According to HSE, a freestanding sheet of InSbSe2Te (untwisted bilayer, Te over deeper-lying Se) (remark: doubtful: the step to a band edge, which was taken from another method's bands, may not hold here) has a computed band gap of 0.32 eV.
At the HSE level, a freestanding sheet of BiSbSe3 (bilayer, one layer rotated by 180°, Se directly above Se) shows a computed band gap of 0.92 eV.
According to r2SCAN+rVV10, a freestanding sheet of Bi2Te3 (bilayer, one layer rotated by 180°, Te directly above Te) has a computed band gap of 1.11 eV.
At the HSE06@PBE level, tetragonal AlAgSeS (space group P-4) (superlattice with 2/2 periodicity) shows a computed band gap of 2.66 eV.
At the HSE06@PBE level, orthorhombic HfSnO4 (space group Cmmm) shows a computed band gap of 3.91 eV.
At the revTPSS level, cubic TiLaO3 (space group Pm-3m) shows a computed band gap of 0.00 eV. When TiLaO3 (phase not stated) is measured, the band gap is 0.2 eV (antiferromagnetic insulating state, below 125 K).
At the HSE06@PBE level, rhombohedral Nb2LiNaO6 (space group R3) (superlattice with 1/1 periodicity) shows a computed band gap of 5.13 eV.
At the DFT-LDA level, InGaB2P2Sb2 (space group P3m1) (1 + 1 superlattice) shows a computed band gap of 0.15 eV.
According to HSE, monoclinic Mo2SSe2Te (space group Pm) has a computed band gap of 1.11 eV.
At the r2SCAN+rVV10 level, trigonal ordered Al0.5Ga0.5Sb (space group P3m1) (superlattice with 1/1 periodicity) shows a computed band gap of 0.47 eV.
According to GW (G0W0 from PBEsol), tetragonal Al3PAs2 (space group I-4m2) has a computed band gap of 2.09 eV.
According to DFT-LDA, a sheet of MoSeTe (two layers, turned 180°, Te over Se) has a computed band gap of 0.73 eV.
According to DFT-LDA, a freestanding sheet of WSTe has a computed band gap of 1.37 eV.
At the GFN1-xTB (tight binding) level, trigonal WNbSe2S2 (space group P3m1) (superlattice with 4/4 periodicity) shows a computed band gap of 0.00 eV.
According to GGA-PBE, monoclinic SnZrS3Te (space group P21) (superlattice with 4/4 periodicity) has a computed band gap of 1.20 eV.
At the r²SCAN level, TiCrCoNiSb2 (space group R3m) (1 + 1 superlattice) shows a computed band gap of 0.00 eV.
According to revPBE+D3, a freestanding sheet of SnSSe (180°-twisted bilayer, Se-on-Sn stacking) has a computed band gap of 0.64 eV.
According to HSE, trigonal GaLiS2 (space group P-3m1) has a computed band gap of 2.41 eV. In experiments on GaLiS2 (Pna21), the optical gap is 4.02 eV (at 80 K, from a Tauc plot of absorption, on a single crystal).
According to GW (G0W0 from PBE), tetragonal Pt2Ti2SiGe (space group P-4m2) (superlattice with 2/2 periodicity) has a computed band gap of 1.31 eV.
At the GGA-PBEsol level, hexagonal Zr2CN (space group P-6m2) (superlattice with 4/4 periodicity) shows a computed band gap of 0.00 eV.
At the GGA-PBE level, orthorhombic VTaC2 (space group Imm2) shows a computed band gap of 0.00 eV.
At the DFT-LDA level, a freestanding sheet of Cd2AsBr (parallel bilayer, Cd-on-Cd stacking) shows a computed band gap of 0.00 eV.
At the GW (G0W0 from PBEsol) level, zinc-blende AlAs (space group F-43m) shows a computed band gap of 1.98 eV. In the lab, it shows a band gap of 2.2 eV (298 K).
According to GGA-PBE, tetragonal Zn2MgCdSe4 (space group P-42m) has a computed band gap of 1.23 eV.
According to TPSS, fcc Ir has a computed band gap of 0.00 eV. When it is measured, the band gap is 0 eV (fcc, a metal, no gap).
According to rev-vdW-DF2, orthorhombic ordered Zr0.5Ti0.5Ge (space group Amm2) has a computed band gap of 0.00 eV.
At the r²SCAN level, trigonal Mg2PbHgSe4 (space group P3m1) (superlattice with 3/3 periodicity) shows a computed band gap of 0.36 eV.
At the HSEsol level, trigonal In2Al4As4BiP (space group P3m1) (superlattice with 1/1 periodicity) shows a computed band gap of 0.00 eV.
According to HSE, rhombohedral BiAlO3 (space group R3c) has a computed band gap of 3.97 eV.
According to HSE06@PBE, a freestanding sheet of BiSbSeTe2 (parallel bilayer, Te-on-Bi stacking) has a computed band gap of 0.74 eV.
At the GGA-PBE level, InB2P2As (space group I-4m2) shows a computed band gap of 0.00 eV.
At the DFT-LDA level, monoclinic CdPb3Te4 (space group C2/m) (remark: doubtful: the gap is so narrow that the bands may be crossed or inverted) shows a computed band gap of 0.09 eV.